DFT results

Q: What does PBE give for Sc2InGaAl2N6 (space group #1) (remark: doubtful)?
A: The mean electron effective mass is 0.70 electron masses.

Task: estimate the SCAN result for Ta5MoN6 (space group #187).
Answer: density of states within about 0.4 eV of the Fermi level 0.165 states/eV per atom

Task: estimate the PBE result for Nb2MoGeSi5 (space group #8).
Answer: density of states within about 0.2 eV of the Fermi level 0.273 states/eV per atom

Task: estimate the HSE06 result for AuBiF4 (space group #65).
Answer: calculated smallest direct gap 2.141 eV

Q: What does r2SCAN give for TaCrC2 (space group #123)?
A: The volume is 10.4 Å³ per atom.

Q: What does r²SCAN+rVV10 give for PbSeO3 (space group #11) (+1.6% (001) biaxial strain)?
A: The volume is 15.9 Å³ per atom.
Measurements on unstrained PbSeO3 (P21/m) find a volume of 16.00 Å³/atom (diffraction).

Q: What does PBE give for cubic AlAs?
A: The density is 3.592 g/cm³, the mean distance to the nearest neighbour is 2.482 Å, the lattice constant a is 5.733 Å and the mean distance from the As site to its 4 nearest neighbours is 2.482 Å.
As measured, it has a density of 3.7 g/cm³ and a = 5.66 Å (zincblende, 291 K).

Q: What does PBEsol give for V4FeS8 (space group #216)?
A: The density of states within about 0.4 eV of the Fermi level is 0.907 states/eV per atom, the spin polarisation near the Fermi level is -28.09 % and the largest spin moment on one atom is 3.065 μB.

Q: What does MS2 give for ScTaO4 (space group #4) (same cell size and shape as YTaO4)?
A: The calculated band gap is 3.39 eV.

Task: estimate the PBE result for LuCo3P2 (space group #191) (same cell size and shape as HfCo3P2).
Answer: mean distance to the nearest neighbour 2.348 Å and mean distance from the Lu site to its 18 nearest neighbours 2.978 Å

Q: What does HSE06 give for InPbAsI2 (space group #187) (same cell size and shape as YPbAsI2)?
A: The calculated band gap is 0.00 eV.

Task: estimate the PBE result for Ti2CdPb (space group #47) (+1.5% (001) biaxial strain, out-of-plane dimension fixed) (remark: without LO-TO splitting).
Answer: highest zone-center phonon frequency 202 cm⁻¹